First-principles data

Formula, Space group, System, experiment, Theory, Remark, Result
Cu₂CdPbSTe₃, Cm, -, -, SevenNet-0 (machine-learned potential), -, volume 30.1 Å³/atom
In4GaAl3Sb8, P-4m2, -, -, GGA-PBEsol, -, bulk modulus 48 GPa
AgCuZn₂, P6₃/mmc, -, -, PET-MAD-S 1.6 (machine-learned potential), -, bulk modulus 88 GPa
trigonal BaSi₂, -, -, volume = 25.20 Å³/atom (diffraction), HSE06 hybrid DFT, -, volume 25.4 Å³/atom
cubic perovskite CsMgCl₃, -, 4 GPa, CsMgCl3 (P63/mmc) at ambient pressure: band gap = 8.5 eV, DD-RSH-CAM, -, theoretical band gap 7.66 eV
Ba₂LaRuO₆, P-1, -, -, HSE06 hybrid DFT, not the ground state, lowest optical phonon at the zone centre (negative if imaginary) 43.32 cm⁻¹
Y₄Pd₃PtBi₄, P-43m, -, -, HSE06 hybrid DFT, without LO-TO splitting, highest zone-center phonon 174 cm-1
BaTiAs₂O₈, C2/m, -, -, HSE06 hybrid DFT, -, theoretical smallest direct gap 4.456 eV
MnCoIrSn, Pmmm, -, -, r2SCAN meta-GGA, doubtful: it relaxed to a cell whose proportions differ from the given one's by over 8%; without LO-TO splitting, highest zone-center phonon 245 cm-1
wurtz-stannite Ag₂CdSiS₄, -, biaxially strained by -0.8% in the (010) plane, -, HSE06 hybrid DFT, -, lowest optical phonon at the zone centre (negative if imaginary) 34.07 cm⁻¹
InGa5Sb6, R3, "+2% biaxial strain in the (0001) plane, other dimensions held", -, r2SCAN meta-GGA, -, mean distance to the nearest neighbour 2.699 Å; shortest distance from In to its first shell of neighbours 2.823 Å; longest distance from In to its first shell of neighbours 2.842 Å
Li₆PO₅I, F-43m, -, -, GGA-PBEsol, without LO-TO splitting, highest zone-center phonon 991 cm-1
AgInGeO4, I-4, -, -, GGA-PBEsol, without LO-TO splitting, highest zone-center phonon 756 cm-1
KAlSeTe, I2₁2₁2₁, -, -, HSE06 hybrid DFT, -, theoretical band gap 3.36 eV
half-Heusler NbIrSn, -, biaxially strained by +1.6% in the (001) plane, -, MACE-MPA-0 (machine-learned potential), -, "energy relative to the unstrained cell 6.942 meV/atom; mean in-plane stress, positive in tension 3.386 GPa"
V₄Co₄Si₃Ge, P-43m, -, -, DFT-LDA, -, electron effective mass 0.33 m_e